Computed values

* TiTaCo6 [P4/mmm], uniaxially strained by -1% along [100]: PET-OMat-S (machine-learned potential) energy relative to the unstrained cell 0.630 meV/atom, uniaxial stress, positive in tension -1.680 GPa
* TiTaAl2 [C2/m], uniaxially strained by -1.5% along [010]: r2SCAN meta-GGA volume 16.2 Å³/atom
* CaMgTa2N4 [I-4m2], ε_biax = -1.5% in the (001) plane: DFT (PBE) volume 10.9 Å³/atom
* PBr3 [P6_3]: rev-vdW-DF2 formation energy -0.59 eV/atom
* Hg2AsI [R3m], ε_biax = +0.8% in the (0001) plane: DFT (PBE) volume 37.3 Å³/atom
* CuAu-ordered Ga2PAs, at the lattice parameters of Al2PAs: SevenNet-0 (machine-learned potential) elastic constant C44 35.00 GPa, Poisson's ratio (Hill average) 0.311, longitudinal speed of sound in a polycrystal 4.843 km/s, transverse speed of sound in a polycrystal 2.538 km/s, elastic Debye temperature 301.1 K
* SnSSe [Cm]: PET-OMat-S+D3(BJ) (machine-learned potential) volume 24.3 Å³/atom
* NbTi3O8 [C222], sheared by +3% between the [100] and [010] axes: DFT (PBE) (remark: doubtful) density of states within about 0.4 eV of the Fermi level 0.348 states/eV per atom, spin polarisation near the Fermi level 26.90 %
* Sr2CaZr2O7 [I4mm]: r2SCAN meta-GGA (remark: doubtful: it includes the strain energy of another functional's geometry) formation energy -3.48 eV/atom
* IrMoSe4, 2D sheet: DFT (PBE) magnetic moment 0.17 μB/atom
* AgGa4 [Ccce]: DFT (PBEsol) volume 18.3 Å³/atom
* KPd2As2 [P4/mmm]: PET-OMat-S (machine-learned potential) volume 20.6 Å³/atom
* L12-ordered Fe3Au: DFT (PBEsol) lowest optical phonon at the zone centre (negative if imaginary) 138.5 cm⁻¹
* Mn2Al2PbSi [P4mm]: MACE-MPA-0 (machine-learned potential) volume 16.5 Å³/atom
* Ge5C3 [P3m1]: GFN1-xTB (tight binding) (remark: doubtful: this method may have relaxed the cell to another structure than the given one) volume 17.3 Å³/atom
* In6Se7 [P2_1/m], under 3 GPa: DFT-LDA volume 23.3 Å³/atom [lab value: In6Se7 (P21) at ambient pressure: volume 25.55 Å³/atom (diffraction)]
* Pt2CuAl [I-4m2]: DFT (PBEsol) lowest optical phonon at the zone centre (negative if imaginary) 115.5 cm⁻¹
* InSc3Al2N6 [P3m1]: PET-OMAD-S (machine-learned potential) lowest optical phonon at the zone centre (negative if imaginary) 49.14 cm⁻¹
* SrAl2HfO6 [R32], under 12 GPa: HSE06@PBE calculated band gap 5.85 eV
* ScCuCr2S4 [P4/mmm]: DFT (PBE) formation energy -0.64 eV/atom
* L10 NiZn [P4/mmm], ε_biax = +2% in the (001) plane: PET-MAD-S 1.6 (machine-learned potential) energy relative to the unstrained cell 2.191 meV/atom, mean in-plane stress, positive in tension 1.318 GPa
* orthorhombic ZnSb [Pbca], -2% uniaxial strain along [100]: DFT (PBEsol) volume 23.5 Å³/atom [lab value: unstrained ZnSb (Pbca): volume 24.41 Å³/atom (diffraction)]
* anatase-type SnO2: CHGNet 0.3.0 (machine-learned potential) volume 14.3 Å³/atom [lab value: SnO2 (P42/mnm): volume 11.97 Å³/atom (diffraction)]
* GdS [Fm-3m], +3% biaxial strain in the (11-20) plane: DFT (PBEsol) magnetic moment 0.00 μB/atom